DFT results

rev-vdW-DF2 run on MoReSe4 (P-6m2, No. 187) finished: volumetric mass density = 8.166 g/cm3, average nearest-neighbor distance = 2.537 Å, lattice parameter a = 3.305 Å, unit cell dimension c = 12.85 Å, mean bond length between the Se site and its 3 nearest neighbours = 2.537 Å
DFT-PBE run on SrMg2 (Fd-3m) finished: volumetric mass density = 2.403 g/cm3, average nearest-neighbor distance = 3.402 Å, lattice parameter a = 9.098 Å, d_min(Mg–any atom) = 3.217 Å
DFT (r2SCAN) run on Ba4PbSn5O15 (P4/mmm, No. 123) finished: volumetric mass density = 7.526 g/cm3, average nearest-neighbor distance = 2.229 Å, lattice parameter a = 4.125 Å, unit cell dimension c = 20.62 Å, mean bond length between the Pb site and its 12 nearest neighbours = 2.899 Å
DFT-PBEsol run on K2LuCuI6 (Fm-3m, No. 225) finished: volumetric mass density = 4.776 g/cm3, average nearest-neighbor distance = 3.059 Å, lattice parameter a = 11.45 Å, mean bond length between the Lu site and its 6 nearest neighbours = 2.928 Å
DFT-PBEsol run on KNaFeF4 (Fmm2) finished: volumetric mass density = 3.113 g/cm3, average nearest-neighbor distance = 2.120 Å, lattice parameter a = 5.846 Å, cell parameter along the b axis = 5.849 Å, unit cell dimension c = 12.10 Å, mean bond length between the Fe site and its 6 nearest neighbours = 2.041 Å
DFT-PBEsol run on zinc blende GaP (F-43m, No. 216) finished: volumetric mass density = 4.161 g/cm3, average nearest-neighbor distance = 2.354 Å, lattice parameter a = 5.437 Å, mean bond length between the Ga site and its 4 nearest neighbours = 2.354 Å; vs lab value: density 4.13 g/cm³ (zincblende, 300 K), a = 5.448 Å (zincblende, X-ray powder diffraction)
PBE+D3(BJ) run on In4Se3S (P3m1, No. 156) (remark: doubtful) finished: volumetric mass density = 5.356 g/cm3, unit cell dimension c = 16.41 Å
DFT-PBEsol run on Y5Bi3 (P63/mcm) finished: volumetric mass density = 7.963 g/cm3, average nearest-neighbor distance = 3.101 Å, lattice parameter a = 9.047 Å, unit cell dimension c = 6.304 Å, mean bond length between the Bi site and its 11 nearest neighbours = 3.328 Å
PBE+D3(BJ) run on GaInBAs3 (P63mc) finished: volumetric mass density = 6.262 g/cm3, average nearest-neighbor distance = 2.381 Å, lattice parameter a = 3.485 Å, unit cell dimension c = 21.18 Å, In-site bond distance averaged over the first neighbor shell = 2.292 Å
DFT-PBEsol run on Pb2HfTiO6 (P4/mmm, No. 123) finished: volumetric mass density = 9.409 g/cm3, average nearest-neighbor distance = 2.137 Å, lattice parameter a = 4.035 Å, unit cell dimension c = 7.985 Å, mean bond length between the Hf site and its 6 nearest neighbours = 2.038 Å
DFT-PBEsol run on CaCu2Ge2 (I4/mmm, No. 139) finished: volumetric mass density = 6.122 g/cm3, average nearest-neighbor distance = 2.565 Å, lattice parameter a = 4.098 Å, unit cell dimension c = 10.09 Å, mean bond length between the Cu site and its 4 nearest neighbours = 2.419 Å; vs lab value: a = 4.14, c = 10.23 Å
DFT-PBE run on CoPd3Si8 (Cmmm, No. 65) finished: volumetric mass density = 5.438 g/cm3, average nearest-neighbor distance = 2.396 Å, lattice parameter a = 8.001 Å, cell parameter along the b axis = 11.65 Å, unit cell dimension c = 3.950 Å, mean bond length between the Pd site and its 8 nearest neighbours = 2.502 Å